First-principles data

Lu<sub>2</sub>PbO<sub>4</sub> (Cmcm, no. 63); HSE; calculated band gap 3.56 eV
Sr4Se3Te (I4/mmm); r²SCAN; total (electronic + ionic) dielectric constant 11.2
WMo2Al (P42/mmc); r2SCAN+SOC; DOS within ~0.2 eV of E<sub>F</sub> 0.426 states/eV per atom
ZnPd<sub>3</sub> (I4/mmm, no. 139); r²SCAN; atomic volume 14.5 Å³ per atom
Ag<sub>3</sub>Mg<sub>2</sub>Ca (P4/mmm, no. 123); optPBE-vdW (remark: without LO-TO splitting); top zone-centre optical mode 212 cm^-1
ZnGeIn<sub>4</sub>O<sub>8</sub> (R3m, no. 160); GGA-PBEsol; crystal density 6.523 g/cc; average nearest-neighbor distance 2.094 Å; length of lattice vector a 6.461 Å; c lattice constant 15.32 Å; average Zn-site bond length (7 nearest neighbors) 2.735 Å
Co<sub>3</sub>N (P-6m2, no. 187); GGA-PBEsol (remark: without LO-TO splitting); top zone-centre optical mode 553 cm^-1
rhombohedral graphite (C) (R-3m, no. 166), at 1.5 GPa; rev-vdW-DF2; atomic volume 8.4 Å³ per atom; vs experimental value: C (R-3m) at ambient pressure: volume 8.74 Å³/atom (diffraction)